{"compound": "palmierite-type Ba3V2O8", "system": "phosphorus on the oxygen site (5-fold site), dopant: P, 3.12%", "experiment": "undoped Ba3V2O8 (R-3m): band gap 3.8 eV (powder, diffuse reflectance)", "method": "HSE", "theoretical widest gap in the density of states around EF [eV]": 1.688, "theoretical energy gap between occupied and unoccupied states [eV]": 1.688, "total magnetic moment per cell [μB]": 1, "largest local magnetic moment (spin contribution) [μB]": 0.423}
{"compound": "SrYGa4", "space_group": "I-4m2", "method": "HISS", "DOS near EF (about ±0.4 eV) [states/eV per atom]": 0.421}